formula, symmetry, system, observed, method, remark, result
W6PtPd, "P4/mmm, No. 123", -, -, PET-OMat-S (machine-learned potential), -, elastic stiffness constant C44 168.1 GPa
RuTiO4, "Cmmm, No. 65", -, -, DFT-PBEsol, -, crystal density 5.641 g/cc; mean distance to the closest neighbouring atom 1.954 Å; length of lattice vector a 6.475 Å; lattice parameter b 6.583 Å; lattice constant c 2.941 Å; mean Ru-site bond distance (CN = 6) 1.969 Å
BaMgTi2O6, "Pmm2, No. 25", -, -, DFT-PBE, -, incompressibility 28 GPa
NbP, "I41md, No. 109", -, "highest zone-centre phonon 391 cm⁻¹ (single crystal, Raman at room temperature)", revPBE, without LO-TO splitting, highest optical phonon frequency at Γ 378 cm⁻¹
SnGeS2, "Cm, No. 8", -, -, DFT-PBEsol, -, formation energy -0.35 eV per atom
fluorite CdF2, Fm-3m, -, band gap 8.0 eV (approximate), GW (G₀W₀@PBE), -, calculated E_gap 5.77 eV
GaBNP, P3m1, -, -, r2SCAN+rVV10, -, average DOS within approximately ±0.2 eV of the Fermi level 0.143 states/eV per atom; average v_F 11.97 10⁵ m/s
wurtzite CuI, -, -, CuI (F-43m): band gap 2.95 eV (298 K), PBE+D2, -, calculated minimum direct band gap 1.316 eV
Mg2SiO4, "P-3m1, No. 164", "+2% uniaxial deformation along [0001], cell otherwise fixed", -, DFT-PBEsol, -, min. optical phonon freq. at Γ (imag. as negative) 141.4 cm⁻¹
SnPb8Si, "Cm, No. 8", -, -, DFT-r2SCAN, -, average DOS within approximately ±0.2 eV of the Fermi level 0.213 states/eV per atom
Mg2SO, P4/mmm, -0.5% biaxial strain in the (001) plane, -, DFT-PBEsol, -, length of lattice vector a 3.384 Å; lattice constant c 4.769 Å; crystal density 2.939 g/cc; mean distance to the closest neighbouring atom 2.384 Å; minimum distance from S to its nearest neighbors 2.384 Å; distance from S to its farthest first-shell neighbor 2.393 Å
Ga5As3Sb2, "R3m, No. 160", (11-20) in-plane biaxial strain of +2.4%, -, DFT-PBEsol, -, length of lattice vector a 4.202 Å; lattice constant c 51.76 Å; crystal density 5.242 g/cc; mean distance to the closest neighbouring atom 2.528 Å; minimum distance from As to its nearest neighbors 2.482 Å; distance from As to its farthest first-shell neighbor 2.558 Å
RuCoNiSi6, "P3m1, No. 156", -, -, DFT-PBEsol, -, average DOS within approximately ±0.2 eV of the Fermi level 0.345 states/eV per atom
Sc7Cl10, "C2/m, No. 12", (001) in-plane biaxial strain of -1%, -, DFT-PBEsol, -, distance from Sc to its farthest first-shell neighbor 2.655 Å; lattice strain Δd/d_0 of the (001) planes 0.684 %
orthorhombic GeSe, -, -, -, DFT (LDA), doubtful: the gap is so narrow that the bands may be inverted, electron effective mass m* 0.18 m0
HfSnSe3Te, "Cm, No. 8", (100) in-plane biaxial strain of +2%, -, PBE+D3(BJ), doubtful, strain energy 5.807 meV atom⁻¹